First-principles data

According to r2SCAN+D4, Ag3ClI2 [R3m] has an electron band mass of 0.25 m0.
At the r2SCAN meta-GGA level, AsRh3Sr2 [R-3m] shows a magnetic moment of 0.00 μB per atom.
At the r2SCAN+U level, Li4WO5 [P-1] shows a formation energy of -2.37 eV/atom.
At the r2SCAN meta-GGA level, MoOsTa2 [Fm-3m] shows a formation energy of -0.45 eV/atom.
According to r2SCAN meta-GGA, Bi3Se4 [R-3m] has an average volume per atom of 30.2 A^3/atom. When it is measured, the volume is 29.67 Å³/atom (diffraction).
At the r2SCAN+rVV10 level, Rb2MgGeCl6 [Amm2] shows a magnetic moment of 0.00 μB per atom.
According to r2SCAN meta-GGA, B2Co3Gd [P6/mmm] has a G-modulus of 133.2 GPa and an E-modulus of 328 GPa.
According to r2SCAN meta-GGA, PbS3Zr [Pnma] has a theoretical density of 5.32 g/cc, an E_hull (compound itself excluded from the hull) of -17 meV per atom and a cohesive energy per atom of 4.83 eV/atom.